Calculated properties

Within PET-MAD-S 1.6 (machine-learned potential), cubic Mg2Si (uniaxially strained by -3.6% along [001], zero transverse strain) is found to have an energy relative to the unstrained structure of 11.66 meV/atom and a longitudinal stress in uniaxial tension (+) or compression (−) of -5.037 GPa.
Ta2NbRu [P4/mmm, #123] (biaxially strained by -1.5% in the (100) plane) was studied in LDA, where its density of states within about 0.2 eV of the Fermi energy equals 0.509 states/eV per atom, its avg. Fermi velocity v_F equals 5.652 10⁵ m/s, its energy relative to the unstrained structure equals 8.430 meV/atom and its mean in-plane stress (negative in compression) equals -5.746 GPa.
MoSiN2 [P3m1, #156] was studied in PET-MAD-S 1.6 (machine-learned potential), where its atomic volume equals 10.4 Å3/atom.
CCl4 [I-42m, #121] was studied in r2SCAN+D3(BJ), where its calculated band gap equals 4.51 eV.
MoAu8 [I4/mmm, #139] was studied in r²SCAN, where its net magnetic moment μ equals 0.41 Bohr magnetons per atom.
K2HfWO6 [Fm-3m, #225] was studied in HSE06, where its calculated direct band gap equals 3.461 eV, its VRH shear modulus G equals 121.5 GPa, its VRH-averaged elastic modulus E equals 300.7 GPa, its isotropic Poisson ratio (VRH) equals 0.237, its v_L (polycrystal) equals 7.146 km/s and its transverse sound velocity v_t of the polycrystalline aggregate equals 4.194 km/s.
RbAu [Fm-3m, #225] was studied in HSE06, where its atomic volume equals 45.5 Å3/atom. In the lab, RbAu (Pm-3m) shows a volume of 34.64 Å³/atom (diffraction).
LiIn2AsS2 [I-4m2] was studied in GAM, where its hole effective mass m_h* harmonically averaged over directions equals 0.311 m0.
Within GAM, ZrTaB4 [P6/mmm, #191] (periodic 1/1 multilayer) is found to have an atomic volume of 9.2 Å3/atom.
Within r²SCAN, Cs4TlBr5 [I4, #79] (biaxially strained by +0.5% in the (001) plane) is found to have an energy relative to the unstrained structure of 0.231 meV/atom and a mean in-plane stress (negative in compression) of 0.158 GPa.
AgCd2TlSe4 [I-42m, #121] was studied in r²SCAN, where its calculated direct band gap equals 0.174 eV.
BaHfSb2O8 [C2/m, #12] was studied in evGW@r2SCAN, where its calculated band gap equals 5.70 eV.
AlZr [P-3m1] was studied in TM, where its calculated band gap equals 0.00 eV. As measured, AlZr (Cmcm) has a band gap of 0 eV (metallic, no gap).
Within GFN1-xTB (tight binding), Ga2Al2P3As [P3m1, #156] (remark: without LO-TO splitting) is found to have a highest phonon wavenumber at q = 0 (without LO–TO splitting) of 389 cm^-1.
Within HSE06, wurtz-stannite Cu2CdSiSe4 (+2% axial strain in the [010] direction) is found to have a softest optical mode frequency at q = 0 (negative if unstable) of 43.91 cm^-1.
CaLaIr [I4mm, #107] was studied in BLYP, where its formation enthalpy equals -0.58 eV atom⁻¹.
Within rVV10, HgP2 [P6_3/mmc, #194] (pressure: 8 GPa) is found to have a softest optical mode frequency at q = 0 (negative if unstable) of 24.08 cm^-1.
Within rVV10, InGaS2 [R3m] (-0.5% uniaxial strain along [0001]) is found to have an energy relative to the unstrained structure of 0.071 meV/atom and a longitudinal stress in uniaxial tension (+) or compression (−) of -0.186 GPa.
Within WC, Pd5AuIn2 [I4/mmm, #139] (remark: doubtful: the average over energy may be far from the value at the Fermi level itself, and can even change the other way) is found to have a density of states within about 0.2 eV of the Fermi energy of 0.509 states/eV per atom.
CaLaInSn [F-43m, #216] was studied in r²SCAN, where its atomic volume equals 29.8 Å3/atom.
Within N12, PtNi4 [I4/m] (-4.5% uniaxial strain along [110]) is found to have a density of states within about 0.2 eV of the Fermi energy of 1.510 states/eV per atom, a DOS spin polarization near E_F of -72.23 % and a maximum atom-resolved spin moment of 0.608 μ_B.
Within HISS, α-Zn2V2O7 (+0.75% shear deformation between [010] and [100]) is found to have a calculated direct band gap of 4.801 eV.
Within PBEsol, FeRu3Pt8 [C2/m, #12] (remark: not the ground state) is found to have a density ρ of 18.51 g/cm^3, an avg. NN distance r_NN of 2.671 Å, a cell length a of 7.688 Å, a unit-cell parameter b of 7.686 Å, a cell length c of 6.138 Å and a cell angle beta (conventional cell) of 108.2 deg.
Y2TeSeF2 [C2/m] was studied in r²SCAN (remark: without LO-TO splitting), where its highest phonon wavenumber at q = 0 (without LO–TO splitting) equals 433 cm^-1.
BaSrFeTaO6 [F-43m, #216] was studied in LAK (remark: not the ground state; doubtful: it includes the strain energy of another functional's geometry), where its formation enthalpy equals -3.01 eV atom⁻¹.
Within DD-RSH-CAM, Ga4Al3PAs6 [R3m, #160] is found to have a calculated direct band gap of 1.914 eV.
Within BEEF-vdW, Ge3Pb3C2 [R3m] is found to have a density of states within about 0.2 eV of the Fermi energy of 0.266 states/eV per atom.
Within PET-OMAD-S (machine-learned potential), RuSn [Pm-3m] is found to have a bulk modulus K of 174 GPa.
Within PBEsol+D3(BJ), 2H-AlP (pressure: 0.5 GPa) is found to have a calculated direct band gap of 2.411 eV. When AlP (F-43m) at ambient pressure is measured, the smallest direct gap is 3.6 eV (298 K, at zone centre).
Within HSEsol, PdCu4In [Cmmm, #65] is found to have a calculated band gap of 0.00 eV.
Within MS-PBEl, FeGa [Pm-3m, #221] is found to have a net magnetic moment μ of 1.03 Bohr magnetons per atom.
HfTi3CN2 [Imm2, #44] was studied in r²SCAN, where its bulk resistivity at room temperature equals 53.4 uOhm cm.